Calculated properties

L12 TaCo3 (uniaxial strain ε = +1% along [001]) was studied in GGA-PBEsol, where its phonon-limited basal-plane resistivity at 300 K equals 11.88 μΩ-cm, its c-axis electron-phonon resistivity at 300 K equals 11.48 μΩ-cm, its λ equals 0.181 and its mean free path l_e of conduction electrons at 300 K equals 9.504 nm.
Within PBEsol+D3, rutile SnO2 in P42/mnm (-2% biaxial strain in the (001) plane) is found to have a lowest q = 0 optical phonon frequency ν_opt (minus sign if imaginary) of -52.13 cm^-1.
SrAlSiH in P3m1 (-2.25% biaxial (0001) strain at constant perpendicular cell length) was studied in r²SCAN, where its calculated minimum direct band gap equals 1.633 eV.
Within HSE03, zinc-blende InP in F-43m (+2.4% uniaxial strain along [111]) is found to have a calculated E_g of 1.12 eV. Measurements on unstrained InP (F-43m) find a band gap of 1.34 eV (298 K).
Within GGA-PBE, Föppl-structure lithium peroxide (at 4.5 GPa) is found to have a calculated E_g of 2.11 eV. Experimentally, LiO (P63/mmc) at ambient pressure has an optical gap of 3.0 eV (powder, 295 K, UV/Vis diffuse reflectance).
LuCuS2 in P3m1 (lattice parameters set to ScCuS2 values) was studied in GGA-PBEsol, where its average nearest-neighbor distance equals 2.310 Å and its avg. NN distance at the Lu site (6 neighbors) equals 2.617 Å.
AgAl3 in P-6m2 was studied in PET-OMat-S (machine-learned potential), where its E_f equals -0.01 eV per atom.
hexagonal zinc selenide (at 2 GPa) was studied in GGA-PBEsol, where its lowest q = 0 optical phonon frequency ν_opt (minus sign if imaginary) equals 45.78 cm^-1, its average κ_L at 300 K equals 16.76 W/mK, its lattice thermal conductivity κ_⊥ (normal to c) at 300 K equals 16.35 W/mK, its κ_L,c(300 K) equals 17.57 W/mK and its orientation-averaged phonon thermal conductivity at 300 K for isotopically pure material equals 17.54 W/mK. In the lab, ZnSe (F-43m) at ambient pressure shows a thermal conductivity of 18 W/(m K) (300 K, CVD material). In the lab, ZnSe (cubic, F-43m) at ambient pressure shows a thermal conductivity of 18 W/(m K) (single crystal).
Within GGA-PBEsol, InGaAlN3 in P3m1 (biaxial ε_∥ = -0.8%, (0001) plane) is found to have an ε_⊥ (normal to the (0001) plane) of 0.394 %.
Within PBEsol on HSE06 bands + SOC, zinc-blende boron nitride (uniaxial strain ε = -1% along [110]) is found to have an orientation-averaged electron mobility at 300 K of 1234 cm²/Vs, an electron mobility parallel to the applied stress at 300 K of 1115 cm²/Vs, an average electron mobility perpendicular to the stress at 300 K of 1293 cm²/Vs, a directionally averaged hole mobility at 300 K of 502.9 cm²/Vs, a μ_p (∥ stress, 300 K) of 824.9 cm²/Vs and a μ_p (⊥ stress, avg., 300 K) of 341.9 cm²/Vs. Experiment gives BN (cubic, F-43m) a hole mobility of 500 cm²/(V s) (300 K, p-type, acceptor concentration 5e18 cm-3). Experiment gives BN (zincblende, F-43m) an electron mobility of 200 cm²/(V s) (n-type, highest achieved, donor density 6e16 cm-3).
NiAs-type PtSn was studied in optB88-vdW, where its volume equals 20.9 A^3/atom. In the lab, it shows a volume of 19.81 Å³/atom (diffraction).
Within LDA, LiBi in P4/mmm is found to have a DOS within ~0.2 eV of E_F of 0.322 states/eV per atom and a mean Fermi velocity ⟨v_F⟩ of 13.07 10⁵ m/s.
ZrWAlC in P63mc was studied in GGA-PBE, where its volume equals 15.1 A^3/atom.
Within MS2, rock-salt barium selenide (+1.5% biaxial (001) strain at constant perpendicular cell length) is found to have a ΔE vs. the undeformed cell of 4.824 meV/atom and a mean biaxial stress (tension positive) of 1.395 GPa.
Within PET-OMAD-S (machine-learned potential), δ-Al3Ni2 is found to have an arithmetic mean of the Voigt and Reuss shear moduli of 87.56 GPa, a Hill Young's modulus E_H of 215.1 GPa, a single-crystal elastic constant C11 of 240.6 GPa, a single-crystal elastic constant C12 of 82.33 GPa, a single-crystal elastic constant C13 of 64.11 GPa and a single-crystal elastic constant C33 of 284.5 GPa. As measured, it has a Young's modulus of 224 GPa.
Within r²SCAN, calcite-type scandium borate (at 1.5 GPa) is found to have a calculated E_g of 4.85 eV.
Within GGA-PBEsol, Na2O in Fm-3m is found to have a density ρ of 2.422 g/cc, an average nearest-neighbor distance of 2.399 Å, an a of 5.540 Å and an avg. NN distance at the O site (8 neighbors) of 2.399 Å. As measured, Na2O (Fm-3m) has a density of 2.36 g/cm³ and a = 5.55 Å (295 K).
rock-salt cesium fluoride in Fm-3m (at 2 GPa) was studied in GLLB-SC, where its calculated E_g equals 10.48 eV. Experimentally, CsF (Fm-3m) at ambient pressure has a band gap of 9.8 eV (single crystal, direct).
InAl2N3 in I-4m2 was studied in LDA, where its calculated E_g equals 1.94 eV.
3C-gallium phosphide (biaxial ε_∥ = +1.2%, (001) plane) was studied in PBE+D3(BJ), where its calculated minimum direct band gap equals 1.601 eV. Measurements on unstrained GaP (zincblende, F-43m) find a smallest direct gap of 2.78 eV (300 K, at zone centre).
Within GGA-PBE, face-centered cubic rhodium is found to have a DOS within ~0.2 eV of E_F of 1.360 states/eV per atom, a mean Fermi velocity ⟨v_F⟩ of 5.873 10⁵ m/s, an arithmetic mean of the Voigt and Reuss shear moduli of 152.8 GPa, a Hill Young's modulus E_H of 382.9 GPa, a single-crystal elastic constant C11 of 412.7 GPa and a single-crystal elastic constant C12 of 181.0 GPa. Experiment gives it a shear modulus of 153 GPa, a Young's modulus of 386 GPa (293 K, 99% purity), a C11 of 413 GPa (fcc, 300 K) and a C12 of 194 GPa (fcc, 300 K).
Within r²SCAN, titanium orthosilicate in F-43m (remark: doubtful) is found to have a hole eff. mass (directional harmonic avg.) of 1.650 m_e.
Within PET-OMAD-S (machine-learned potential), Rb4I3F in Pm-3m is found to have a volume of 44.2 A^3/atom.
Within GGA-PBEsol, MgBe2N2 in P-3m1 (uniaxial strain ε = -1% along [0001]) is found to have a strain averaged over the two transverse directions of 0.140 %.
Within PET-OMAD-S (machine-learned potential), fcc silver is found to have a volume of 16.6 A^3/atom. In the lab, it shows a volume of 17.06 Å³/atom (diffraction).
AuCu3-type ScGa3 was studied in GGA-PBEsol, where its volume equals 16.6 A^3/atom. When it is measured, the volume is 17.17 Å³/atom (diffraction).
Sc2SeN in P4/mmm was studied in GGA-PBE, where its volume equals 16.2 A^3/atom.
wurtzite ZnO in P63mc (+3.6% biaxial strain in the (0001) plane) was studied in GGA-PBEsol, where its K_0 equals 123 GPa. In the lab, unstrained ZnO (hexagonal, P63mc) shows a bulk modulus of 143 GPa (polycrystal, 293 K).
rock-salt LiCl in Fm-3m (at 7.5 GPa) was studied in GGA-PBE, where its Hill-averaged Poisson ratio equals 0.259, its longitudinal acoustic velocity (polycrystalline average) equals 6.685 km s⁻¹, its aggregate shear-wave velocity V_S equals 3.815 km s⁻¹ and its Debye temperature (elastic) equals 518.0 K. When LiCl (Fm-3m) at ambient pressure is measured, the longitudinal speed of sound is 5.26 km/s (298 K), the transverse speed of sound is 3.058 km/s (298 K) and the Debye temperature is 420 K. When LiCl (rock salt, Fm-3m) at ambient pressure is measured, the Poisson's ratio is 0.217 (300 K, Hill average of single-crystal constants, ultrasonic pulse).
Within PET-OMAD-S (machine-learned potential), HfTaVC2 in R3m is found to have an arithmetic mean of the Voigt and Reuss shear moduli of 130.6 GPa, a Hill Young's modulus E_H of 323.5 GPa, a single-crystal elastic constant C11 of 396.9 GPa, a single-crystal elastic constant C12 of 99.43 GPa, a single-crystal elastic constant C13 of 117.3 GPa and a single-crystal elastic constant C33 of 395.7 GPa.
Within MACE-MPA-0 (machine-learned potential), YAlNAs in P3m1 is found to have a single-crystal elastic constant C44 of 7.94 GPa, a Hill-averaged Poisson ratio of 0.402, a longitudinal acoustic velocity (polycrystalline average) of 4.990 km s⁻¹, an aggregate shear-wave velocity V_S of 2.017 km s⁻¹ and a Debye temperature (elastic) of 247.7 K.
Within MACE-MPA-0 (machine-learned potential), IrRhCu6 in P-6m2 (remark: without LO-TO splitting) is found to have a highest-frequency Γ mode without LO–TO splitting of 232 cm^-1.